formula; space group; case; functional; remark; V/N [A^3/atom]; observed
PtAl7; Fmmm; -; PET-OMat-S (machine-learned potential); -; 15.8; -
Cs3K2AgSb2; R-3m; -3% biaxial strain in the (0001) plane; PET-OMAD-S (machine-learned potential); -; 38.0; -
GeSi6C; R3m; +1.6% uniaxial strain along [1-100]; r2SCAN; -; 18.3; -
Ca2Cu3Sb; R-3m; -; MACE-MPA-0 (machine-learned potential); doubtful: it relaxed to a cell whose proportions differ from the given one's by over 8%; 20.1; -
ZrSn2S3Se3; P3m1; (0001) biaxial strain, ε = -1%; HSE06+D3(BJ); -; 22.8; -
double perovskite MgLa2GeO6; -; +1% strain applied along the [11-20] axis; LDA; -; 11.4; -
Pb2Ge7Si3; P3m1; -; r2SCAN+rVV10; -; 24.6; -
SnPbTe2; P4/mmm; -; PET-MAD-S 1.6 (machine-learned potential); -; 33.8; -
W2Ru3Ir3; Amm2; -; PET-OMAD-S (machine-learned potential); -; 14.1; -
Mg2Zn2S3Se; P3m1; -; LDA; -; 21.1; -
Lu2C3N6; C2/m; -; WC; -; 11.9; Lu2C3N6 (R32): volume 15.16 Å³/atom (293 K, diffraction)
CsHg2InSe4; I222; -; PET-MAD-S 1.6+D3(BJ) (machine-learned potential); -; 33.5; -
ZnNi2In; P63/mmc; -; SevenNet-0 (machine-learned potential); -; 14.6; -
BaAu2SnSe4; I222; -; HSE06; -; 30.2; -
BePb4S5; R-3m; -; MACE-MPA-0 (machine-learned potential); -; 23.7; -
Co6ZnGaSi4; P6/mmm; -; HSE06; doubtful; 12.8; -